We ran r²SCAN on the NaSrCaSiO4F(100) surface (space group P2_1/c, monoclinic) and found that its ionization potential is 5.4 eV.

When the Mo5Os4Ir15(001) surface (space group C2/m, monoclinic) is calculated with RPBE, the adsorption energy of whole N2 in RPBE is -0.37 eV.

We ran r²SCAN on RbNaTa2O6 (space group P4/mmm, tetragonal) and found that its shear modulus is 119 GPa and its Young's modulus is 300 GPa.

We ran r²SCAN on TiZnSb (space group P4/nmm) and found that its largest atomic moment is 0.53 μB, its magnetisation is 0.00 T, its size of the spin polarisation at Fermi level is 0.00 % and its lead of parallel spins over the best other order is -4.1 meV per magnetic atom.

When TiSbTe (space group Immm) is calculated with r²SCAN, the formation energy is -0.6 eV/atom.

When Pd2AgH (space group Cmcm, orthorhombic) is calculated with r²SCAN, the formation energy is 0.0 eV/atom.

When the Mg5RhPd5Pb(001) surface (space group Pmmm, orthorhombic) is calculated with r²SCAN, the adsorption energy of whole H2S in r2SCAN is -0.21 eV.

When Ga3HfSe3S2 (space group P3m1, trigonal) is calculated with r²SCAN, the magnetic moment is 0.0 μB/atom.

We ran r²SCAN on KBa2HfTaO7 (space group P4/mmm, tetragonal) and found that its mean surface energy of the equilibrium shape is 0.63 J/m², its share of the equilibrium shape on its main form of face is 59 %, its flatness of the equilibrium shape is 2.7, its elongation of the equilibrium shape is 1, its sphericity of the equilibrium shape is 0.76 and its formation energy of a 5 nm particle is -3.141 eV per atom.

We ran r²SCAN on the Zr3TaC4(101) surface (space group C2/m, monoclinic) and found that its surface energy is 1.6 J/m2.

We ran r²SCAN on NaCaZrTaO6 (space group P2_1, monoclinic) and found that its bulk modulus is 147 GPa.

When RbAsSeS5 (space group Pmn2_1, orthorhombic) (non-spin-polarized) is calculated with r²SCAN+rVV10, the calculated band gap is 2.1 eV.

When La6Cu7GaO14 (space group R-3, rhombohedral) is calculated with GGA-PBEsol, the bulk modulus is 111 GPa.

We ran r²SCAN on Li2Ba2Mg2Al2GeSiN8 (space group P-4, tetragonal) and found that its density is 4.43 g/cm³, its energy above competing phases is 21 meV/atom and its cohesive energy is 4.67 eV/atom.

When SrSc7Se4S4 (space group Pmmm, orthorhombic) is calculated with r²SCAN, the volume is 20 Å³/atom.

When Fe2AlB2 (space group Pbam, orthorhombic) is calculated with r²SCAN, the shear modulus is 166 GPa and the Young's modulus is 407 GPa. Measurements on Fe2AlB2 (Cmmm) find a shear modulus of 107.7 GPa (298 K, mechanical resonance) and a Young's modulus of 264.5 GPa (298 K, mechanical resonance).